First-principles data

When MoRh$_{2}$ (Immm) is calculated with r2SCAN meta-GGA, the formation energy is -0.18 eV/atom.
We ran r2SCAN meta-GGA on HfW$_{2}$NbSi$_{4}$ (Pm) and found that its density of states within about 0.2 eV of the Fermi level is 0.374 states/eV per atom.
When ZnRhCuSi (F-43m) is calculated with PET-MAD-S 1.6 (machine-learned potential), the volume is 12.7 Å³/atom.
When SrPbCu$_{4}$O$_{4}$ (I-4m2) is calculated with DD-r2SCANH+SOC, the calculated band gap is 2.13 eV.
When Mo$_{6}$B$_{2}$Ge (P312) is calculated with DFT (PBEsol), the bulk modulus is 179 GPa.
We ran r2SCAN meta-GGA on Fe$_{4}$Cu$_{5}$ (I4/mmm) and found that its elastic constant C13 is 147.2 GPa, its elastic constant C33 is 162.8 GPa, its elastic constant C44 is 96.94 GPa, its largest spin moment on one atom is 2.899 μB, its Poisson's ratio (Hill average) is 0.362 and its longitudinal speed of sound in a polycrystal is 5.070 km/s.
We ran PBEsol+D3 on SnC (tin monocarbide) (P4$_{2}$/mnm) and found that its calculated band gap is 1.08 eV.
When Zn$_{4}$Bi$_{2}$IBr (I-4) is calculated with r2SCAN meta-GGA (remark: doubtful), the hole mass (harmonic mean over directions) is 0.162 m_e.
When Na$_{2}$InSbI$_{6}$ (R3) is calculated with PET-OMAD-S (machine-learned potential), the formation energy is -0.85 eV/atom.
We ran DFT-LDA on ordered HfS$_{1.25}$Te$_{0.75}$ (Pm) (+0.8% uniaxial strain along [100]) and found that its calculated band gap is 0.00 eV.
When hexagonal La2O3 (P-3m1) (+3% uniaxial strain along [11-20]) is calculated with r2SCAN meta-GGA, the static dielectric constant is 27.2. Experimentally, unstrained La2O3 (P-3m1) has a static permittivity of 30 (approximate value).
We ran MGGAC on scheelite-type calcium molybdenum oxide and found that its calculated band gap is 3.97 eV. Measurements on it find a band gap of 3.87 eV (powder, optical band gap).
When Ge$_{3}$C (P3m1) is calculated with DFT (PBEsol), the density of states within about 0.2 eV of the Fermi level is 0.188 states/eV per atom, the mean Fermi velocity is 4.813 10⁵ m/s, the shear modulus (Hill average) is 47.48 GPa, the Young's modulus (Hill average) is 121.8 GPa, the elastic constant C11 is 137.8 GPa and the elastic constant C12 is 62.66 GPa.
We ran OFR2 on BeZn3Te4 (P-4m2) (-2.4% biaxial strain in the (100) plane) and found that its volume is 25.6 Å³/atom.
When NaNO$_{2}$ (sodium nitrite) (Imm2) is calculated with DFT (PBEsol), the lowest optical phonon at the zone centre (negative if imaginary) is 129.0 cm⁻¹.
We ran r2SCAN meta-GGA on MgY$_{2}$Rh$_{2}$ (Immm) (at 1.5 GPa) and found that its volume is 20.5 Å³/atom.